DFT results

compound & space group & system & theory & remark & result & experiment \\
\hline
BaLaAl2Si2 & P6/mmm, No. 191 & 2 + 2 superlattice & GGA-PBEsol & - & electronic DOS in a window of about ±0.4 eV centered on the Fermi energy 0.531 states/eV per atom & - \\
InGaAl2N4 & Pm, No. 6 & 2 + 2 superlattice & GGA-PBEsol & - & directional harmonic mean hole mass ⟨1/mh*⟩⁻¹ 0.732 m0 & - \\
Zn3SSeTe & Cm, No. 8 & - & PET-OMat-S (machine-learned potential) & - & V/N 24 Å³/atom & - \\
Sr2CuO2Br & R-3m, No. 166 & - & LDA & - & density 4.657 g/cc; average nearest-neighbor distance 2.206 Å; lattice parameter a 3.958 Å; c-axis length 27.65 Å; average distance between Sr and its 3 nearest neighbours 2.370 Å & a = 4.024, c = 28.511 Å (diffraction) \\
MoSSe & - & sheet, two layers, turned 180°, S over Mo & LDA & doubtful & electron affinity 3.9 eV & - \\
TaNbW2Ge2Si6 & Pm, No. 6 & 1 + 1 superlattice & LDA & - & electronic DOS in a window of about ±0.4 eV centered on the Fermi energy 0.258 states/eV per atom & - \\
Co2Ir2NiCu3 & P2, No. 3 & 1 + 1 superlattice & GGA-PBE & - & formation enthalpy 0.1 eV per atom & - \\
K2CdPbPSb & Pc, No. 7 & 2 + 2 superlattice & GGA-PBE & - & V/N 36 Å³/atom & - \\
NaMgAs & P4/nmm, No. 129 & - & PET-MAD-S 1.6 (machine-learned potential) & - & V/N 23 Å³/atom & volume = 23.18 Å³/atom (diffraction) \\
RhNiCu & Imm2 & - & GGA-PBE & - & electronic DOS in a window of about ±0.4 eV centered on the Fermi energy 1.308 states/eV per atom; spin polarization near EF -36.63 %; maximum site-projected spin moment 0.704 μ_B & - \\
WS2 & - & ultrathin sheet, two layers, turned 180°, S over W & r²SCAN & - & calculated smallest valence-to-conduction band gap at the same k-point 2.007 eV & - \\
MoSe2 & - & ultrathin sheet, two layers, turned 180°, Se over a hollow & HSE06@PBE & - & electron affinity 3.6 eV & - \\